[PBEsol+DMFT] ZrNbSb in I4/mmm, No. 139, -1% biaxial strain in the (100) plane: largest lasting moment of a d shell in the paramagnet = 0.095 μB, largest instantaneous moment of a d shell = 1.704 μB, mass enhancement of the quasiparticles = 1.050
[DFT-HSE06] RbLiGeF6 in P312, +2.4% shear strain between [0001] and [1-100]: computed smallest direct gap = 8.758 eV
[r2SCAN+D4+SOC] Ag₃AsS₄ in I4̄2m, No. 121 (remark: doubtful): hole mass (harmonic mean over directions) = 0.891 m_e
[HSEsol] RuCoPbO6 in P312, at 2 GPa: magnetic moment = 0.33 μB/atom
[DFT-PBEsol] Na3In3SeS5 in P31m: lowest optical phonon at the zone centre (negative if imaginary) = 80.04 cm⁻¹
[DFT-r2SCAN] C54 TiGe₂ in Fddd, No. 70 (remark: without LO-TO splitting): highest zone-center phonon = 314 cm-1
[DFT-r2SCAN] anatase-type ZrO₂ in I4₁/amd, No. 141: volume = 14.4 Å³/atom [measured: ZrO2 (P21/c): volume = 11.70 Å³/atom (diffraction)]
[DFT-PBEsol] zinc-blende CuO, +1.2% uniaxial strain along [110]: density of states within about 0.2 eV of the Fermi level = 1.166 states/eV per atom, mean Fermi velocity = 2.822 10⁵ m/s, energy relative to the unstrained cell = 0.242 meV/atom, uniaxial stress, positive in tension = 0.624 GPa
[DFT-HSE06] ordered VMo₀.₇₅W₀.₂₅ in Fmmm, No. 69: lowest optical phonon at the zone centre (negative if imaginary) = 156.5 cm⁻¹
[DFT-HSE06] spinel CdIn₂O₄ in Fd3̄m, No. 227, +0.5% uniaxial strain along [001]: computed smallest direct gap = 2.614 eV, energy relative to the unstrained cell = 0.106 meV/atom, uniaxial stress, positive in tension = 0.483 GPa
[DFT-HSE06] PtNiSi in P3m1, No. 156: formation energy = -0.62 eV/atom
[DFT-r2SCAN] ordered Mg₀.₅Hg₀.₅S in R3̄m, No. 166: computed smallest direct gap = 2.329 eV
[PET-OMat-S (machine-learned potential)] MgGa₂GeN₄ in I4̄2m, No. 121: volume = 11.9 Å³/atom
[vdW-DF2] Zr₄N₄At₃Br in Fmm2, No. 42: computed smallest direct gap = 1.007 eV
[r2SCAN+SOC] InAl2As2Sb in Cm: hole mass (harmonic mean over directions) = 0.161 m_e
[DFT-r2SCAN] Mg2CuSn in P4/mmm: resistivity from phonons at 300 K (in the basal plane) = 7.917 μΩ cm, resistivity from phonons at 300 K (along c) = 9.540 μΩ cm, electron-phonon coupling constant λ = 0.505, electrons' mean free path at 300 K = 10.84 nm